Simulation summary

C15 Co$_{2}$Ti [Fd$\bar{3}$m] was studied in HSE12, where its lowest optical phonon frequency at Γ (imaginary shown as negative) equals -104.1 cm-1.
Within PBEsol, AuNi$_{4}$Sc [F$\bar{4}$3m] (uniaxially strained by +2.4% along [111]) is found to have a density of electronic states g(E) within roughly 0.2 eV on either side of the Fermi level of 1.079 states/eV per atom, an E$_{strained}$ − E$_{unstrained}$ of 5.355 meV/atom and a uniaxial tensile stress (negative in compression) of 5.584 GPa.
CaBa$_{2}$SeO$_{6}$ [Fm$\bar{3}$m] was studied in r²SCAN, where its Hill shear modulus equals 75.50 GPa, its Hill Young's modulus E$_{H}$ equals 188.5 GPa, its second-order elastic constant C$_{11}$ equals 233.7 GPa, its second-order elastic constant C$_{12}$ equals 70.48 GPa and its second-order elastic constant C$_{44}$ equals 71.69 GPa.
In the lab, Ga2Te5 (I4/m) shows a smallest direct gap of 1.36 eV (film, optical absorption corrected for scattering). Within LDA, digallium pentatelluride [I4/m] (uniaxially strained by +2.25% along [100]) is found to have a theoretical E$_{g}$ (direct) of 0.731 eV.
BiScO$_{3}$ [R$\bar{3}$] was studied in HSE06, where its theoretical energy band gap equals 3.42 eV.
AgInSiTe4 [I-4] was studied in r²SCAN (remark: doubtful), where its m$_{e}$* equals 0.30 m₀.
In the lab, SiO2 (P3221) shows a volume of 12.58 Å³/atom (298 K, diffraction). Within r²SCAN, silicon dioxide [Ibam] is found to have an atomic volume of 12.9 Å³/atom.
Within r2SCAN+SOC, ordered Hf$_{0.5}$Zr$_{0.5}$BiS [Imm2] (remark: doubtful: it includes the strain energy of another functional's geometry) is found to have a formation energy per atom of -0.89 eV atom⁻¹.
Within PET-MAD-S 1.6 (machine-learned potential), tricopper silicide [Pm$\bar{3}$m] (remark: without LO-TO splitting) is found to have a highest Γ-point phonon frequency of 287 cm-1.
Within HSE06, Bi$_{4}$Sc$_{7}$Zr [I$\bar{4}$2m] is found to have an atomic volume of 24.3 Å³/atom.
Bi$_{2}$Sr$_{2}$O$_{7}$ [Imma] ((010) in-plane biaxial strain of -0.5%) was studied in r2SCAN+D4, where its atomic volume equals 15.0 Å³/atom.
Within MACE-MPA-0+D3(BJ) (machine-learned potential), NaLa2TaS6 [R3] is found to have a second-order elastic constant C$_{44}$ of 16.51 GPa, an ω$_{max}$(Γ) of the simulation cell of 366.4 cm-1, a ν (Hill average) of 0.353, an isotropic aggregate V$_{P}$ of 3.610 km s⁻¹, a S-wave velocity of the polycrystalline material of 1.721 km s⁻¹ and an elastic-constant Debye temperature T$_{D}$ of 199.0 K.
Within mBEEF, LaScSe3 [Pnma] is found to have an atomic volume of 26.3 Å³/atom.
CdLi$_{2}$Cl$_{2}$Br$_{2}$ [Cmmm] was studied in r²SCAN, where its m$_{e}$* equals 0.35 m₀.
Within PBEsol, HgPb$_{4}$SSe$_{4}$ [R3m] (remark: without LO-TO splitting) is found to have a highest Γ-point phonon frequency of 217 cm-1.
Within PET-OMat-S (machine-learned potential), NbW2RuC4 [Cmm2] is found to have a lowest optical phonon frequency at Γ (imaginary shown as negative) of 166.6 cm-1.